We ran SevenNet-l3i5 (machine-learned potential) on Al2 O6 Pb1 Sn1 in Amm2 and found that its enthalpy of formation is -2.0 eV/atom.
When Al1 Cu1 in Pm$\bar{3}$m (+1.6% biaxial strain parallel to (001)) is calculated with r²SCAN (remark: without LO-TO splitting), the ω$_{max}$(Γ) is 266 cm^-1.
When Ba1 Ga2 In2 in I4/mmm is calculated with GGA-PBEsol, the cell volume per atom is 25 A^3/atom.
When Ba1 Li1 S1 Sc1 Se2 in Cmcm (-1% biaxial strain parallel to (100)) is calculated with r²SCAN, the lowest zone-centre optic mode frequency (negative when imaginary) is 66.64 cm^-1, the average ε$_{∞}$ is 6.300 and the directionally averaged long-wavelength refractive index is 2.510.
We ran r²SCAN on Fe3 Mo1 Si2 in P4/mmm (+0.8% [001] uniaxial strain) and found that its cell volume per atom is 11 A^3/atom.
We ran HSE06 on Mg1 Rh3 Ti2 in P4/mmm and found that its lowest zone-centre optic mode frequency (negative when imaginary) is 101.1 cm^-1.
When ordered GeS$_{1.25}$Se$_{0.75}$ in Pm (in the unit cell of Pt$_{4}$S$_{5}$Se$_{3}$) is calculated with LDA, the near-Fermi-level density of states (DOS, window half-width ≈ 0.4 eV) is 0.256 states/eV per atom.
We ran HISS on Na2NiO2 in R-3m (remark: doubtful: it relaxed to a cell whose proportions differ from the given one's by over 8%) and found that its cell volume per atom is 15 A^3/atom. As measured, Na2NiO2 (Cmc21) has a volume of 11.84 Å³/atom (diffraction).
When ZrMo$_{2}$O$_{8}$ (zirconium molybdate) in Pmn2$_{1}$ (-2% [001] uniaxial strain) is calculated with r²SCAN, the distance from Mo to its farthest first-shell neighbor is 1.811 Å and the strain averaged over the two transverse directions is 0.636 %.
We ran r²SCAN on As1 In3 S2 in Immm and found that its density ρ is 5.947 g/cc, its average nearest-neighbor distance is 2.761 Å, its lattice parameter along the a axis is 3.962 Å, its unit-cell edge length b is 5.639 Å, its c is 12.09 Å and its mean distance d$_{avg}$ of the 6 nearest atoms from the In site is 2.825 Å.
When Hg2 Mg4 Se1 Te5 in P3m1 (-0.8% [11$\bar{2}$0] uniaxial strain) is calculated with r²SCAN, the cell volume per atom is 33 A^3/atom.
When Ba2 Ge1 S2 Se2 in P2$_{1}$/m is calculated with GGA-PBEsol, the cell volume per atom is 28 A^3/atom.